the (10-14) LiMoN$_{2}$ surface [R3m] was studied in r²SCAN, where its specific surface energy equals 1.12 J/m^2. K$_{2}$ZnTe$_{2}$ [Ibam] was studied in HSE06, where its calculated lowest direct bandgap equals 3.00 eV and its calculated fundamental gap including spin–orbit effects equals 2.66 eV. Measurements on it find a band gap of 3.0 eV (powder, optical). the (10-14) Zr$_{2}$Mn$_{3}$Ni surface [R-3m] was studied in r²SCAN, where its specific surface energy equals 2.10 J/m^2. ZrFe$_{3}$Ge$_{2}$ [P6/mmm] was studied in r²SCAN, where its B$_{0}$ equals 149 GPa.